| Formula | Space group | System | expt. | Theory | Remark | Average volume per atom [Å3/atom] |
|---|---|---|---|---|---|---|
| MgFeSn₂O₆ | #146 | - | - | SevenNet-l3i5 (machine-learned potential) | - | 11.9 |
| YSc₄Ir₅ | #123 | +0.8% equibiaxial strain in (001) | - | r2SCAN meta-GGA | - | 17.4 |
| alumina (Al₂O₃) | #12 | - | Al2O3 (R-3c): volume = 8.50 Å³/atom (diffraction) | PET-MAD-S 1.6 (machine-learned potential) | - | 9.1 |
| Au3AgIn3Bi2 | C2221 | - | - | r2SCAN meta-GGA | - | 25.1 |
| Rb₃NbSe₂Te₂ | #42 | - | - | DFT (PBEsol) | - | 38.5 |
| KFeF₆ | #148 | - | - | r2SCAN meta-GGA | - | 13.4 |
| Ag7Sn2 | P-3m1 | - | - | r2SCAN meta-GGA | - | 18.8 |
| orthorhombic bismuth selenide | - | uniaxial strain ∥ [010]: -0.75% | unstrained Bi2Se3 (Pnma): volume = 28.11 Å³/atom (diffraction) | GFN1-xTB (tight binding) | doubtful: it relaxed to a cell whose proportions differ from the given one's by over 8% | 25.1 |
| Mg₆MnAs₂ | #189 | uniaxial strain ∥ [0001]: -1.5% | - | DFT (PBEsol) | - | 19.6 |
| Ba₂SiOSe₃ | #11 | - | - | SevenNet-l3i5+D3(BJ) (machine-learned potential) | - | 30.0 |
| Nd₂MnReGe₂ | #115 | - | - | PET-OMat-S (machine-learned potential) | - | 21.2 |
| HfFeCo₄ | #216 | - | - | PET-OMat-S (machine-learned potential) | - | 12.7 |
| AuAg₂Te₂ | #12 | - | - | DFT (PBEsol) | - | 23.3 |
| V₃W₂C₂N₃ | #160 | - | - | DFT (PBEsol) | - | 9.3 |
| MoCo₅ | #65 | - | - | r2SCAN meta-GGA | - | 11.3 |
| NaAlSe₂ | #122 | - | NaAlSe2 (C2/c): volume = 24.88 Å³/atom (diffraction) | mBEEF | doubtful: it relaxed to a cell whose proportions differ from the given one's by over 8% | 26.3 |
| Eu₂Au₄GaGe₃ | #115 | - | - | DFT (PBEsol) | - | 20.2 |
| corundum-type indium oxide | #167 | - | volume = 12.61 Å³/atom (diffraction) | vdW-DF3-opt2 | - | 13.0 |
| Zn3ScInSe6 | R3 | - | - | DFT (PBEsol) | - | 24.9 |
| Cu₂CdTiSe₄ | #38 | - | - | r2SCAN meta-GGA | - | 23.5 |
| 2H-tungsten ditelluride | - | P = 2 GPa | - | rev-vdW-DF2 | - | 24.4 |
| NaCl-type mercuric oxide | - | NaCl-type starting structure | HgO (Imm2): volume = 16.13 Å³/atom (diffraction) | r2SCAN meta-GGA | - | 14.5 |
| Ta₃B₄ | #71 | - | volume = 10.30 Å³/atom (diffraction) | DFT (PBEsol) | - | 10.2 |
| AgHgPS₄ | #82 | - | - | DFT (PBEsol) | - | 23.6 |
| Ag₇Au | #12 | - | - | GFN1-xTB (tight binding) | - | 19.0 |
| NbMnPt₄Al₂ | #123 | - | - | DFT (PBEsol) | not the ground state | 14.8 |
| ZrPo | #194 | uniaxial strain ∥ [1-100]: +1% | unstrained ZrPo (P63/mmc): volume = 24.30 Å³/atom (diffraction) | PET-MAD-S 1.6 (machine-learned potential) | - | 26.0 |
| Zn₃STe₂ | #44 | - | - | DFT (PBEsol) | - | 24.8 |
| CaMg₂Ge₂ | #139 | - | - | DFT (PBEsol) | - | 21.9 |
| TiTaNbN₃ | #156 | P = 9 GPa | - | DFT (PBEsol) | - | 9.9 |
| InGa₆N₄As₃ | #160 | +1% equibiaxial strain in (0001) | - | HSE06 hybrid DFT | - | 16.8 |
| Nb2Sn3SSe9 | P3m1 | - | - | r2SCAN+rVV10 | - | 24.3 |